First-principles data

[r2SCAN+D3] Hg3Cl2 [I4/mmm]: volume = 32.3 Å³ per atom
[DFT-r2SCAN] Gd2LuSi2H4 [Cmmm]: volume = 13.9 Å³ per atom
[DFT-r2SCAN] LiThAs [I4/mmm]: volume = 22.7 Å³ per atom
[DFT-r2SCAN] WCoSi [Ama2]: volume = 12.0 Å³ per atom
[r2SCAN+U] Cs3Mn4F16 [P-1]: volume = 17.2 Å³ per atom
[DFT-r2SCAN] LiCaCrN3 [Cc]: volume = 12.7 Å³ per atom
[r2SCAN+rVV10] Sr2AlRuO6 [Fm-3m]: volume = 11.3 Å³ per atom
[DFT-r2SCAN] SrIr2GeSi [P4/nmm], spin-paired calculation: volume = 18.4 Å³ per atom
[DFT-r2SCAN] CaPdBN [P4/nmm]: volume = 13.5 Å³ per atom
[DFT-r2SCAN] La2Al2Si [Cmcm]: volume = 25.8 Å³ per atom
[r2SCAN+rVV10] NaV2HTe2 [P4/mmm]: volume = 20.9 Å³ per atom
[r2SCAN+rVV10] K2GeBr6 [Fm-3m]: volume = 30.0 Å³ per atom
[DFT-HSE06] LuCu5S4 [R3m]: volume = 16.6 Å³ per atom
[DFT-HSE06] β-ZnC2O4: volume = 10.9 Å³ per atom
[DFT-PBE] CsMn2P2 [I4/mmm]: volume = 21.5 Å³ per atom; vs experiment: volume 23.87 Å³/atom (diffraction)
[PBE+U] Cr2O3 [R-3]: volume = 10.4 Å³ per atom; vs experiment: Cr2O3 (R-3c): volume 9.64 Å³/atom (298 K, diffraction)
[DFT-PBE] Ti7Rh9 [Pm-3m]: volume = 14.9 Å³ per atom
[DFT-r2SCAN] SrPt3B [Fd-3m], spin-paired calculation: volume = 18.8 Å³ per atom
[r2SCAN+rVV10] Ca6GaBi2 [P-62m]: volume = 31.5 Å³ per atom
[r2SCAN+U] FeAsO4 [P2_1/c]: volume = 15.0 Å³ per atom; vs experiment: FeAsO4 (Imma): volume 13.14 Å³/atom (293 K, diffraction)
[DFT-HSE06] MgTiMo2O6 [Imm2]: volume = 11.3 Å³ per atom
[DFT-r2SCAN] LuMgScSe4 [Imma]: volume = 25.9 Å³ per atom
[DFT-r2SCAN] Ba2BiCuO6 [Fm-3m]: volume = 13.9 Å³ per atom
[DFT-r2SCAN] LaMgBeH7 [P41]: volume = 9.1 Å³ per atom